Computed values

[LDA] BaTaSbO6 [P312]: E_f = -2.74 eV atom⁻¹
[rigid-ion Morse (force field)] monoclinic ZrO2 [P21/c]: mean atomic volume = 11.8 Å³ per atom [lab value: volume = 11.72 Å³/atom (diffraction)]